First-principles data

PBE run on GaAl2NAs2 (Imm2), (100) surface, 3.8 Å film finished: surface formation energy = 0.41 J/m2
PBEsol run on Ni2Co2Fe (C2/m, No. 12), (100) facet, 3.5 Å film finished: magnetic moment = 1.58 Bohr magnetons per atom
LAK run on Li2GaAlO4 (C2221), Ti substituting for Al, 25% Ti finished: maximum local spin moment = 0.771 Bohr magnetons
PET-MAD-S 1.6 (machine-learned potential) run on BN (F-43m) finished: cell volume per atom = 5.9 Å³ per atom [experimental value: volume 5.91 Å³/atom (diffraction)]
PBEsol run on WMg (Cmmm, No. 65), under -1.5% of biaxial strain in the (001) plane finished: unit-cell edge length a = 3.294 Å, unit-cell parameter b = 4.169 Å, c-axis length = 4.729 Å
r2SCAN run on Al2GaScO6 (R3, No. 146), neutral V_O defect (site 1 of 2), 40-atom cell, from the pure elements finished: E_form = 6.87 eV
PBEsol run on α-quartz SiO2 (P3121), (0001) surface, 5.5 Å film (remark: doubtful: it includes the strain energy of another functional's geometry) finished: surface formation energy = 2.34 J/m2 [experimental value: SiO2 (quartz, P3121): mean surface energy 0.78 J/m² (powder)]
PBE run on CrSi2 (I4/mmm, No. 139), (110) facet, 4.3 Å film (remark: doubtful) finished: computed bandgap = 0.00 eV [experimental value: bulk CrSi2 (P6222): band gap 0.3 eV (approximate value)]